First-principles data

Formula	Symmetry	Case	Theory	Remark	Result	measured
Ge$_{2}$Pd$_{6}$Si	#174	-	r²SCAN	-	density of electronic states g(E) within roughly 0.4 eV on either side of the Fermi level 0.216 states/eV per atom	-
orthorhombic perovskite BaO$_{3}$Ti	-	under +1% of biaxial strain in the (001) plane	DFT-LDA	-	length of lattice vector a 3.974 angstrom; b-axis lattice constant 5.661 angstrom; cell length c 5.600 angstrom	BaO3Ti (Amm2): a = 3.99, b = 5.669, c = 5.682 Å (diffraction, on the paper's own axes)
HfO$_{6}$Sr$_{2}$Ti	#87	Ga replacing Ti, 1 in 4	GGA-PBEsol	doubtful	total spin moment m$_{s}$ of the cell 0.499 μB; largest on-site spin moment 0.034 μB	-
O$_{4}$ScTa	#15	(010) slab, 10.8 Å film	r²SCAN	-	EA 2.7 eV	-
rock-salt BaSe	#225	(001) slab, 13.1 Å film	SevenNet-l3i5 (machine-learned potential)	-	surface energy γ 0.3 J/m^2	-
TlI	I4/mmm	neutral Tl interstitial, under +1% of biaxial strain in the (001) plane, 32-atom cell	GGA-PBEsol	-	calculated widest band gap in the vicinity of the Fermi level 1.984 eV; calculated gap between the highest occupied and lowest unoccupied levels 0.000 eV	undoped TlI (Cmcm): band gap 2.87 eV (single crystal, 2 K, polarised reflectance)
Ba$_{2}$Pt$_{3}$Sb$_{3}$Sr	#155	-	LDA+SOC	-	density of electronic states g(E) within roughly 0.4 eV on either side of the Fermi level 0.567 states/eV per atom	-
CHfNTi	#123	(110) slab, 6.8 Å film	DFT-LDA	-	work function Φ 3.3 eV	-
Zn10S6TeSe3	P1	-	GGA-PBEsol	-	mean Te–neighbor distance (4 nearest neighbors) 2.573 angstrom	-
monoclinic HfO$_{2}$	#14	N replacing O (4-fold site), 6.25% N	HSE06@PBE	-	calculated widest band gap in the vicinity of the Fermi level 3.399 eV; calculated gap between the highest occupied and lowest unoccupied levels 1.873 eV; total spin moment m$_{s}$ of the cell 1 μB; largest on-site spin moment 0.227 μB	undoped HfO2 (monoclinic, P21/c): band gap 5.7 eV
InGa2AlSb4	Pm	Sn substituting for In, 1 in 4	GGA-PBE	-	length of lattice vector a 7.325 angstrom; b-axis lattice constant 4.481 angstrom; cell length c 7.765 angstrom; average nearest-neighbor distance at the 4-coordinate dopant site 2.873 angstrom; volumetric strain based on volume per atom 0.613 %	-
B$_{4}$LuTi	#71	-	rev-vdW-DF2	-	density of electronic states g(E) within roughly 0.4 eV on either side of the Fermi level 0.227 states/eV per atom	-
Sb2AsClBr2	Pmn21	two-dimensional crystal, number of layers: 2	MS2	doubtful: the cells may differ in a second way, such as a distortion that only some of them made, so their differences needn't come from the stated change	EA 4.4 eV	-
In2GaAl2As5	R3m	(11-20) surface, 6.2 Å film	GGA-PBEsol	-	ionisation energy 5.2 eV	-
CoAuGe2	Pmn21	(100) surface, 7.3 Å film	GGA-PBE	-	mean nearest-neighbor separation 2.388 angstrom; extent of the slab's atomic coordinates along the surface normal 5.972 angstrom; shortest interatomic contact 2.289 angstrom	-
cubic F$_{2}$Sr	-	(311) slab, 10.6 Å film	PW91	-	calculated band gap 5.3 eV	-
Hf2Al3	Fdd2	-	r2SCAN+rVV10	-	density of electronic states g(E) within roughly 0.2 eV on either side of the Fermi level 0.466 states/eV per atom	-
Pd	-	(001) film, about 10 Å thick, with Co for the outermost Pd	GGA-PBE	-	work function Φ 4.0 eV	-
KNaO$_{6}$Sb$_{2}$	#146	-	GGA-PBE	-	bulk modulus B$_{0}$ 43 GPa	-
Al3PAs2	I-4m2	(100) surface, 9.9 Å film	PET-OMat-S (machine-learned potential)	-	surface energy γ 0.8 J/m^2	-
CoIrW$_{6}$	#200	-	GGA-PBE	-	net magnetization 0.1 μB/atom	-
pyrite-type F$_{2}$Mg	-	-	GGA-PBE	-	calculated E$_{g}$ (direct) 6.729 eV	F2Mg (P42/mnm): band gap 12.2 eV
WGe2	I4/mmm	(110) surface, 11.7 Å film	GGA-PBE	-	density of electronic states g(E) within roughly 0.2 eV on either side of the Fermi level 0.578 states/eV per atom	-
zinc-blende GaSb	F-43m	(110) surface, 6.6 Å film	GGA-PBE	-	surface energy γ 0.5 J/m^2	-
SSeZn$_{2}$	#8	-	PBE+rVV10L	-	calculated widest band gap in the vicinity of the Fermi level 1.619 eV; calculated gap between the highest occupied and lowest unoccupied levels 1.619 eV	-
alpha-BW	-	P replacing B, 25% P	GGA-PBE	-	density of electronic states g(E) within roughly 0.4 eV on either side of the Fermi level 0.437 states/eV per atom	-
N$_{3}$Nb$_{2}$Ta	#155	-	r²SCAN	-	mass density 10.43 g/cc; mean nearest-neighbor separation 2.225 angstrom; length of lattice vector a 5.107 angstrom; cell length c 8.642 angstrom; mean Ta–neighbor distance (6 nearest neighbors) 2.224 angstrom; mean Nb–neighbor distance (6 nearest neighbors) 2.233 angstrom	-
SeTeW	#12	ultrathin sheet, 1 layer	HSE06@PBE	-	calculated E$_{g}$ (direct) 1.883 eV	-
PdSSe	#29	(100) slab, 11.4 Å film	GGA-PBEsol	-	work function Φ 5.1 eV	-
HfO$_{4}$Ti	#141	-	GGA-PBEsol	-	length of lattice vector a 6.754 angstrom; cell length c 6.337 angstrom; mass density 6.672 g/cc; mean nearest-neighbor separation 1.846 angstrom; shortest interatomic contact 1.796 angstrom	HfO4Ti (Pbcn): density 7.21 g/cm³
N$_{2}$TaV	#44	(100) slab, 7.1 Å film	GGA-PBE	-	density of electronic states g(E) within roughly 0.2 eV on either side of the Fermi level 0.693 states/eV per atom	-
beta-CSi	-	-	GGA-PBEsol	-	modulus of rigidity (Hill average) 185.5 GPa; Hill-averaged Young's modulus 435.5 GPa; Hill-averaged Poisson ratio 0.174; longitudinal wave speed c$_{L}$ in a polycrystal 12.11 km/s; transverse sound velocity v$_{t}$ of the polycrystalline aggregate 7.609 km/s; Debye temperature from elastic constants 1143 K	shear modulus 192 GPa (zinc blende (3C, beta), quoted earlier experiment), Young's modulus 448 GPa, Poisson's ratio 0.21 (beta, polycrystal, 298 K, CVD), longitudinal speed of sound 11.2 km/s (cubic), Debye temperature 1200 K (3C, quoted as acoustic-phonon Debye temperature, approximate); CSi (phase not stated): transverse speed of sound 7.74 km/s (ceramic, CSi-B grade, density 3.23 g/cm3)